{"formula": "La₄LiNiO₈(110) slab", "sg": "Cmmm, #65", "case": "terminated by half a plane of Li over La, from the bulk band edges", "xc": "HSE06", "CBM depth below vacuum [eV]": 0.82}
{"formula": "GaLa₃O₆", "sg": "Cmc2₁, #36", "case": "Cl_{O} center, Wyckoff position 4a (0, 0.45, 0.7)", "xc": "r2SCAN with HSE06 band edges", "zero-phonon line for hole capture in charge state -1 [eV]": 3.99, "lattice relaxation energy for hole capture by the -1 charge state [eV]": 1.54, "mean energy of the phonons coupled to hole capture by a centre of charge -1 [meV]": 48, "lower bound on the HR factor for hole capture at charge -1": 32.1, "ΔE_b (classical, nonradiative hole capture, q = -1) [eV]": 0.98, "emission peak energy for radiative hole capture in charge state -1 [eV]": 2.45}
{"formula": "luzonite-type Ga₃InP₄", "case": "Vac_{In} center", "xc": "r2SCAN with HSE06 band edges", "remark": "further charges may be stable", "no. of unpaired e⁻ (charge +3)": 0.00, "no. of unpaired e⁻ (charge +1)": 0.00, "no. of unpaired e⁻ (charge -1)": 2, "no. of unpaired e⁻ (charge -2)": 1, "no. of unpaired e⁻ (charge -3)": 0.00}
{"formula": "Ag₂S₆TeV₃", "sg": "Pm, #6", "xc": "r2SCAN", "volume [A^3/atom]": 18.1, "observed": "Ag2S6TeV3 (P-62m): volume 17.74 Å³/atom (293 K, diffraction)"}
{"formula": "half-Heusler MgCuSb", "sg": "F-43m", "case": "(111) surface, ending in half a plane of Mg over Sb", "xc": "r2SCAN", "work function φ [eV]": 3.12}
{"formula": "L11 PtCu", "sg": "R-3m", "case": "Cu and Pt on each other's sites, charge: 0", "xc": "r2SCAN", "formation energy of a pair of neighbouring anti-site defects [eV]": 0.48}
{"formula": "CaCu₂S₂(0001) slab", "sg": "P-3m1, #164", "case": "terminated by Cu over S, from the bulk band edges", "xc": "HSE06", "CBM depth below vacuum [eV]": 2.82}
{"formula": "perovskite SrHfS3", "sg": "Pnma", "case": "interstitial Hf", "xc": "r2SCAN with HSE06 band edges", "remark": "further charges may be stable", "E(+4/+3) - E_VBM [eV]": 1.77, "E_CBM - E(+4/+3) [eV]": 0.55, "E(+2/+1) - E_VBM [eV]": 2.26, "E_CBM - E(+2/+1) [eV]": 0.06}
{"formula": "Li2GeO3", "sg": "Cmc21", "case": "F on O's site, site 8b at 0.15 0.18 0.4", "xc": "HSE06", "E(+1/−1) - E_VBM [eV]": 4.13, "E_CBM - E(+1/−1) [eV]": 1.54}
{"formula": "monoclinic zirconium oxide", "case": "(Al_{Zr}–Ga_{Zr}) defect complex", "xc": "HSE06", "remark": "the host may rearrange around Al_Zr–Ga_Zr(+1)", "total magnetic moment in charge state +1 [Bohr magnetons]": 1}
{"formula": "CsO₁₂Se₂Ta₃", "sg": "P-3m1, #164", "case": "Csᵢ center, growth conditions giving the lowest defect formation energy", "xc": "r2SCAN with HSE06 band edges", "remark": "further charges may be stable", "formation energy (E_F = E_g/2) [eV]": 2.07}
{"formula": "F₆MnPt(01-12) slab", "sg": "R-3, #148", "case": "terminated by F over 2 F", "xc": "r2SCAN+U", "local magnetic moment of the topmost Mn atoms [Bohr magnetons]": 4.15}
{"formula": "Ge2TeSe", "sg": "Pm", "xc": "r2SCAN+rVV10", "volume [A^3/atom]": 25.5}
{"formula": "GaP (gallium(III) phosphide)", "case": "(Vac_{Ga}–Vac_{P}) defect complex", "xc": "r2SCAN", "metastable E(0/−1) - E_VBM [eV]": 0.76, "metastable E(−1/−2) - E_VBM [eV]": 0.62}
{"formula": "BrMoNdO₄", "sg": "P-1, #2", "case": "Vac_{O} center, lattice site 2i, frac. coords [0.18, 0.51, 0.46]", "xc": "r2SCAN with HSE06 band edges", "no. of unpaired e⁻ (charge +2)": 0.00, "no. of unpaired e⁻ (charge +1)": 1, "no. of unpaired e⁻ (charge 0)": 0.00}
{"formula": "Ca₁₀F₂O₂₄P₃V₃(0001) slab", "sg": "P-6, #174", "case": "terminated by half a plane of Ca over 3 O and Ca₃V₃O₆F, from the bulk band edges", "xc": "r2SCAN", "CBM depth below vacuum [eV]": 2.39}